Sn2PtS4Se2 (space group C2/m), +1% (100) biaxial strain
functional: evGW@r2SCAN
computed band gap: 1.47 eV

SrBaAgBi (space group F-43m)
functional: PBEsol
remark: without LO-TO splitting
highest optical phonon frequency at Γ: 100 cm⁻¹

FeSi2 (space group P4/mmm), -1% uniaxial strain along [001]
functional: LDA
volume: 11.9 Å^3/atom
experimental value: unstrained FeSi2 (P4/mmm): volume = 12.88 Å³/atom (diffraction)

In2Al2As3Sb (space group R3m), +1% uniaxial strain along [1-100]
functional: PBEsol
wavenumber of the lowest-lying optical phonon at the Brillouin zone centre (negative if imaginary): 28.79 cm⁻¹

MgPtCuIn (space group F-43m)
functional: PBEsol
density of states N(E) averaged over approximately EF ± 0.2 eV: 0.293 states/eV per atom
Fermi velocity averaged over the Fermi surface: 11.31 10⁵ m/s
VRH shear modulus G: 30.08 GPa
VRH Young's modulus: 83.47 GPa
single-crystal elastic constant C11: 132.3 GPa
single-crystal elastic constant C12: 119.3 GPa

WOCl4 (tungsten(VI) oxytetrachloride) (space group I4)
functional: HSEsol
computed minimum direct band gap: 2.949 eV

Nb4SnC2P (space group P-6m2)
functional: optB88-vdW
volume: 14.9 Å^3/atom

Ti3Si4 (space group I4/mmm)
functional: optPBE-vdW
density of states N(E) averaged over approximately EF ± 0.2 eV: 0.975 states/eV per atom

PbZn3Se2STe (space group Cm)
functional: HSE06
volume: 26.2 Å^3/atom

TiNbAu (space group P4/nmm), +2.4% uniaxial strain along [100], other dimensions held
functional: r2SCAN+rVV10
density of states N(E) averaged over approximately EF ± 0.2 eV: 0.869 states/eV per atom
E_strain: 6.418 meV/atom
σ (uniaxial, tension positive): 5.012 GPa

YCoH6 (space group R-3m)
functional: r2SCAN
density ρ: 4.348 g/cm^3
average nearest-neighbor distance ⟨dNN⟩: 1.611 angstrom
a-axis length: 4.292 angstrom
c-axis length: 11.05 angstrom
average of the 12 shortest interatomic distances from the Y site: 2.372 angstrom

Cu2CrS4 (space group P-42m), -1% (001) biaxial strain
functional: r2SCAN+rVV10
E_strain: 1.680 meV/atom
average in-plane stress (tensile positive): -1.375 GPa